α-SnS
functional: DFT-HSE06
calculated smallest direct gap: 1.691 eV
measured: smallest direct gap 1.29 eV (orthorhombic layered Pmcn, 300 K, polarised photoluminescence)